{"compound": "Co2GeSi", "space_group": "C2/m", "system": "(100) facet, slab thickness = 5.8 Å", "method": "r2SCAN meta-GGA", "work function [eV]": 4.47}
{"compound": "SrCuSb", "space_group": "P63/mmc", "system": "point defect Cu_i⁰, 24-atom host supercell, chemical potentials taken from the elemental phases", "method": "r2SCAN meta-GGA", "remark": "doubtful: it includes the strain energy of another functional's geometry", "E_f [eV]": 2.05}
{"compound": "In2Si2O7 (indium pyrosilicate)", "space_group": "C2/m", "method": "MACE-MPA-0+D3(BJ) (machine-learned potential)", "cell volume per atom [Å³ per atom]": 12.2, "experimental value": "volume = 11.89 Å³/atom (300 K, diffraction)"}
{"compound": "ScInTa2O8", "space_group": "Cm", "method": "GGA-PBE", "remark": "doubtful: it includes the strain energy of another functional's geometry", "formation enthalpy [eV atom⁻¹]": -2.66}